Sr2HfZrO6 (space group P4/mbm)
functional: GGA-PBE
remark: doubtful: it includes the strain energy of another functional's geometry
energy relative to the I4/m order: -0.053 meV/atom

GaAlS3 (space group R-3)
functional: GGA-PBE
hole mass (harmonic mean over directions): 0.635 m_e

monoclinic CsCoF<sub>3</sub> (space group C2)
functional: PBE+U
largest spin moment on one atom: 2.800 μB

monoclinic Ta<sub>2</sub>NbVO<sub>10</sub> (space group Pm), ε_[001] = +1.5%, uniaxial
functional: SevenNet-l3i5 (machine-learned potential)
energy relative to the unstrained cell: 1.811 meV/atom
uniaxial stress, positive in tension: 2.773 GPa

hexagonal AgGaSSe (space group P-6m2)
functional: PBE+D3(BJ)
formation energy: -0.11 eV per atom

cubic VZn<sub>3</sub> (space group Pm-3m)
functional: r²SCAN
density of states within about 0.2 eV of the Fermi level: 0.456 states/eV per atom
mean Fermi velocity: 3.897 10⁵ m/s

trigonal VHfTaC<sub>3</sub> (space group P3m1), (0001)-plane biaxial strain: +1.5%
functional: PET-OMAD-S (machine-learned potential)
energy relative to the unstrained cell: 7.360 meV/atom
mean in-plane stress, positive in tension: 7.452 GPa

trigonal ordered ZnS<sub>0.5</sub>Se<sub>0.5</sub> (space group P3m1), pressure: 2 GPa
functional: WC
computed band gap: 1.53 eV

trigonal ordered Ge<sub>0.75</sub>Si<sub>0.25</sub> (space group P3m1)
functional: GGA-PBE
computed smallest direct gap: 0.167 eV

hcp rhodium metal
functional: BLYP
density of states within about 0.2 eV of the Fermi level: 1.941 states/eV per atom
mean Fermi velocity: 3.566 10⁵ m/s

Fe3Co2Pt (space group P-3m1)
functional: GGA-PBEsol
magnetic moment: 2.04 μB per atom

SnZr2O6 (space group C2)
functional: GGA-PBEsol
mean distance from the Zr site to its 4 nearest neighbours: 1.951 Å

GaAl2N3 (space group C222)
functional: LAK
computed band gap: 4.27 eV
measured: GaAl2N3 (alloy, P63mc): band gap 4.87 eV (film, optical transmittance and reflectance)

cubic potassium hexafluoromolybdate(III) (K<sub>3</sub>MoF<sub>6</sub>) (space group Fm-3m)
functional: r²SCAN
electron effective mass: 0.57 electron masses

BeZnS2 (space group P3m1)
functional: PBE+D3(BJ)
mean electronic relative permittivity: 5.573

tetragonal HfSiN<sub>2</sub> (space group P4/mmm)
functional: GGA-PBE
density of states within about 0.2 eV of the Fermi level: 0.399 states/eV per atom
mean Fermi velocity: 7.315 10⁵ m/s
shear modulus (Hill average): 65.66 GPa
Young's modulus (Hill average): 177.4 GPa
elastic constant C11: 344.2 GPa
elastic constant C12: 145.1 GPa

monoclinic ordered In<sub>0.75</sub>Ga<sub>0.25</sub>P (space group Cm)
functional: GGA-PBE
remark: doubtful: it includes the strain energy of another functional's geometry
formation energy: -0.25 eV per atom

tetragonal MnCo<sub>2</sub>Pt<sub>3</sub>Ni<sub>2</sub> (space group P4mm)
functional: WC
computed band gap: 0.00 eV

monoclinic ordered Ge<sub>0.25</sub>Si<sub>0.75</sub> (space group C2/m), pressure: 2 GPa
functional: r²SCAN
lowest optical phonon at the zone centre (negative if imaginary): 98.02 cm⁻¹

rutile titania (space group P4<sub>2</sub>/mnm), (001)-plane biaxial strain: -3%
functional: GGA-PBE
hole mass (harmonic mean over directions): 1.821 m_e
energy relative to the unstrained cell: 21.25 meV/atom
mean in-plane stress, positive in tension: -11.02 GPa
measured: unstrained TiO2 (anatase, I41/amd): hole mass 0.8 m_e (298 K)

monoclinic Cs<sub>2</sub>Rb<sub>2</sub>NI (space group Pm)
functional: WC
remark: doubtful: it includes the strain energy of another functional's geometry
formation energy: -0.23 eV per atom

AlB2-type titanium diboride, (11-20)-plane biaxial strain: -3%
functional: RPBE
density of states within about 0.2 eV of the Fermi level: 0.119 states/eV per atom
energy relative to the unstrained cell: 32.15 meV/atom
mean in-plane stress, positive in tension: -20.84 GPa

tetragonal HfSnSe<sub>4</sub> (space group P4/mmm)
functional: GGA-PBE
density of states within about 0.2 eV of the Fermi level: 0.597 states/eV per atom

CrSi2-type HfSn<sub>2</sub>, (0001)-plane biaxial strain: -1.2%
functional: GGA-PBEsol
density of states within about 0.2 eV of the Fermi level: 0.405 states/eV per atom
mean in-plane stress, positive in tension: -3.150 GPa